First-principles data

According to rev-vdW-DF2, AlB2N3 in Cm has a mean atomic volume of 8.7 Å^3/atom.

According to HSE06 hybrid DFT, NaGeSb in P3m1 has a mean atomic volume of 27.9 Å^3/atom.

At the DFT (PBEsol) level, La4O in Pm-3m shows a mean atomic volume of 26.5 Å^3/atom.

According to r2SCAN+D3(BJ), GeO2 in I-4m2 has a mean atomic volume of 16.8 Å^3/atom. In the lab, GeO2 (P42/mnm) shows a volume of 9.26 Å³/atom (diffraction).